Simulation summary

| Formula | Space group | System | Method | Remark | Result | measured |
|---|---|---|---|---|---|---|
| tetragonal Hf2O3 | P-4m2 | treated as non-magnetic | r2SCAN | - | ρ 12.25 g/cm3; cohesive energy 7.57 eV/atom; D(E_F) 0.121 per eV per atom | - |
| Cu3NbS4 | I-4 | - | HSE06 | - | calculated smallest direct band-gap energy E_g,dir 2.45 eV | - |
| triclinic Nb3AlO6 | P-1 | - | r2SCAN | - | average volume per atom 10.9 Å³/atom | - |
| cubic Cr2MgTe4 | Fd-3m | - | r2SCAN+rVV10 | - | average volume per atom 27.7 Å³/atom | - |
| Ti6Mn9Ga2Si | C2221 | - | r2SCAN | - | formation energy per atom -0.28 eV/atom | - |
| Ag2AlO(BO3) | P21/c | - | r2SCAN | - | average volume per atom 12.9 Å³/atom | - |
| ScTi4Mn2 | I4/mmm | - | r2SCAN | - | elastic shear modulus 40 GPa; Young modulus 104 GPa | - |
| orthorhombic Mo2O3 | Pbcn | - | r2SCAN+U | - | maximum atomic magnetic moment μ_max 1.69 μB; μ_0M_s 0.00 T | - |
| tetragonal BiPt2Y5 | I4/mcm | - | r2SCAN | - | average volume per atom 26.2 Å³/atom | - |
| monoclinic MnAgSbO4F2 | P21/c | - | r2SCAN+U+rVV10 | - | magnetic moment per atom 0.33 μB per atom | - |
| Bi6O4(SO4)S4 | P-1 | no spin | r2SCAN+rVV10 | - | ρ 7.68 g/cm3; cohesive energy 3.95 eV/atom | - |
| TaMnAl | Cmcm | - | r2SCAN | - | magnetic moment per atom 0.00 μB per atom | - |
| Na2Mg3Pb2 | R-3m | - | r2SCAN | - | formation energy per atom -0.19 eV/atom | - |
| monoclinic Mn3S4 | C2/m | - | r2SCAN+rVV10 | the magnetic order is undecided | maximum atomic magnetic moment μ_max 3.78 μB; μ_0M_s 0.00 T; modulus of the electron spin polarization P(E_F) 0.00 % | - |
| tetragonal Ir2Ni2S5 | I-4 | - | r2SCAN+rVV10 | the magnetic order is undecided | maximum atomic magnetic moment μ_max 1.01 μB; μ_0M_s 0.03 T; modulus of the electron spin polarization P(E_F) 1 % | - |
| ZnGa2GeAs4 | I-42m | - | r2SCAN | - | elastic shear modulus 46 GPa; Young modulus 113 GPa | - |
| tetragonal AuMn | P4/mmm | - | r2SCAN | - | maximum atomic magnetic moment μ_max 4.20 μB; μ_0M_s 0.00 T; modulus of the electron spin polarization P(E_F) 0.00 %; energy by which FM order is favored over the best competing order -115 meV per magnetic atom | ordered moment = 4.6 μB (CsCl type, tetragonally distorted at room temperature, for Mn, extrapolated to 0 K) |
| monoclinic Ru3O4 | C2/m | - | r2SCAN | - | formation energy per atom -0.74 eV/atom | - |
| monoclinic Ni3Ba3As4 | C2/m | - | r2SCAN | - | formation energy per atom -0.89 eV/atom | - |
| tetragonal Fe3Mn2LiO8 | P43212 | - | r2SCAN+U | - | average volume per atom 10.4 Å³/atom | - |
| PdGaF7 | P-1 | - | r2SCAN+rVV10 | - | magnetic moment per atom 0.00 μB per atom | - |
| orthorhombic RuCoY | Imma | - | r2SCAN | - | ρ 8.22 g/cm3; decomposition energy (negative if stable) 7 meV/atom; cohesive energy 5.28 eV/atom; D(E_F) 0.56 per eV per atom | - |
| monoclinic NbO4SeF | P21/c | - | r2SCAN+rVV10 | - | formation energy per atom -2.10 eV/atom | - |
| triclinic ScPbF7 | P-1 | - | r2SCAN | the crystal is unstable | ΔE for F2 release 1.86 eV per molecule | - |
| tetragonal ZnFeMn2 | P4/mmm | - | r2SCAN | - | bulk elastic modulus 121 GPa | - |
| AuGaZrO4 | P2/c | - | r2SCAN | - | calculated smallest direct band-gap energy E_g,dir 1.38 eV | - |
| KCoO2 | Pna21 | - | r2SCAN+U | - | largest altermagnetic splitting between spin-up and spin-down bands 0.19 eV; avg. altermagnetic splitting ΔE_avg 0.019 eV; energy gain of the most stable altermagnetic configuration over the lowest non-altermagnetic one 51.5 meV per magnetic atom | - |
| hcp Re | - | - | r2SCAN | - | average volume per atom 14.7 Å³/atom | volume = 14.71 Å³/atom (diffraction) |
| β-MoSi2 | P6222 | - | r2SCAN | - | bulk elastic modulus 222 GPa | MoSi2 (I4/mmm): bulk modulus = 210 GPa |
| orthorhombic SiB2O5 | Pbam | - | r2SCAN | - | formation energy per atom -2.58 eV/atom | - |
| ZnMn4S5 | I-4m2 | - | r2SCAN | - | maximum atomic magnetic moment μ_max 4.12 μB; μ_0M_s 0.00 T; energy by which FM order is favored over the best competing order -180 meV per magnetic atom | - |
| tetragonal Fe5Si3(111) | P4/mmm | - | r2SCAN | - | surface energy σ 1.80 J m⁻² | - |